## Mn2FeAs (space group F-43m), +1% biaxial strain in the (110) plane
BEEF-vdW results
remark: doubtful
net magnetic moment μ: 0.8 μ_B/atom

## VAu4 (space group C2/m)
rMS-RPBEl results
net magnetic moment μ: 0.0 μ_B/atom
expt.: VAu4 (I4/m): saturation moment per atom 0.2 μB (0 K, approximate value, ordered alloy)

## Y₆Ru₄ZnCd intermetallic (space group P4/mmm, tetragonal)
GGA-PBEsol results
volume per atom: 20 Å3/atom

## SnMoS₂Se₂ (space group Pm, monoclinic)
BEEF-vdW results
enthalpy of formation: -0.4 eV/atom

## TiReSe₂Te₂ (space group C2/m, monoclinic)
rev-vdW-DF2 results
enthalpy of formation: -0.5 eV/atom

## calcium orthostannate (space group Pbam, orthorhombic), (001) biaxial strain, ε_∥ = +3%, ε_⊥ = 0
PET-MAD-S 1.6 (machine-learned potential) results
elastic strain energy: 20.07 meV/atom
direction-averaged in-plane stress σ_ip (positive for tension): 7.729 GPa

## CoPt4 (space group I4/mmm)
GGA-PBEsol results
enthalpy of formation: 0.0 eV/atom

## In₃GaTeS₃ (space group Pm, monoclinic)
r²SCAN results
lattice parameter along the a axis: 4.883 angstrom
unit cell dimension b: 4.002 angstrom
lattice parameter c: 10.69 angstrom
mass per unit volume: 5.072 g/cc
average nearest-neighbor distance: 2.515 angstrom
lattice angle β of the conventional cell: 90.81 deg

## Tl6WO12 (space group R-3)
HSE results
calculated E_g^dir: 1.371 eV

## LuGaO₃ (lutetium gallium oxide) (space group Imma, orthorhombic)
WC results
m_e*: 0.37 m₀

## PuRh₃ intermetallic (space group Pm3̄m, cubic), biaxially strained by +2% in the (110) plane
MS-B86bl results
electronic DOS in a window of about ±0.2 eV centered on the Fermi energy: 4.408 states/eV per atom
mean Fermi velocity ⟨v_F⟩: 0.972 10⁵ m/s
elastic strain energy: 13.24 meV/atom
direction-averaged in-plane stress σ_ip (positive for tension): 6.735 GPa

## Sr3Tl (space group P4/mmm)
GGA-PBEsol results
K_0: 18 GPa

## Sr₆In₂O (strontium indium oxide) (space group Fm3̄m, cubic), under uniaxial strain of +0.5% in the [111] direction
HSE12s results
calculated bandgap energy: 0.0 eV

## C₁₅H₁₀O₂ (space group P1̄, triclinic), under 0.5 GPa pressure
BEEF-vdW results
remark: doubtful: the cell isn't fully relaxed
volume per atom: 10 Å3/atom
expt.: C15H10O2 (P-1) at ambient pressure: volume 9.78 Å³/atom (296 K, diffraction)

## HfSbS₄ (space group C2/m, monoclinic)
vdW-DF results
calculated bandgap energy: 0.0 eV

## Co₃AlNi₄ intermetallic (space group P2/m, monoclinic)
GGA-PBEsol results
mass per unit volume: 8.536 g/cc
average nearest-neighbor distance: 2.415 angstrom
lattice parameter along the a axis: 4.936 angstrom
unit cell dimension b: 3.498 angstrom
lattice parameter c: 5.460 angstrom
lattice angle β of the conventional cell: 115.2 deg